DFT results

Q: What does AM05 give for B2 cesium auride?
A: The calculated direct band gap is 1.62 eV.

As measured, LaIn3 (Pm-3m) has a = 4.739 Å.
Task: estimate the PBE result for LaIn$_{3}$ in Pm$\bar{3}$m.
Answer: lattice constant a 4.797 Å

When NiPS3 (C2/m) is measured, a = 5.811, b = 10.089, c = 6.628 Å (monoclinic layered, on the paper's own axes).
Task: estimate the PBE result for nickel phosphorus trisulfide in C2/m.
Answer: lattice constant a 5.829 Å, unit cell dimension b 10.092 Å, cell parameter along the c axis 7.611 Å and interaxial angle β 105.78 degrees

Experiment gives MgCu2 (Fd-3m) a = 7.02 Å (Cu2Mg type).
Q: What does PBE+D3 give for MgCu$_{2}$ in Fd$\bar{3}$m?
A: The lattice constant a is 6.910 Å.

In the lab, CrAs (Pnma) shows an ordered moment of 1.7 μB (MnP type, for Cr, double-helical magnetic order).
Q: What does HSE06 give for CrAs in Pnma?
A: The spin moment of chromium is 3.09 μ_B and the spin moment of arsenic is 0.00 μ_B.

In the lab, CuCl (F-43m) shows a band gap of 3.4 eV (zincblende).
Q: What does rev-vdW-DF2 give for zinc-blende CuCl in F-43m?
A: The calculated direct band gap is 0.54 eV.

Task: estimate the revPBE, Reuss's bound, as under hydrostatic pressure result for goslarite (ZnSO$_{4}$·7H$_{2}$O).
Answer: incompressibility 15 GPa

Q: What does PET-OMat (a learned potential that was trained on PBE), at its own relaxed structure and not DFT's give for Heusler Ru2TiSn in Fm-3m?
A: The V/N is 15.6 Å³/atom.